{"compound": "AlTaO4", "space_group": "Cmmm", "system": "at 15 GPa", "method": "PET-OMat-S (machine-learned potential)", "volume [Å³ per atom]": 10.0, "experiment": "AlTaO4 (C2/m) at ambient pressure: volume 11.73 Å³/atom (diffraction)"}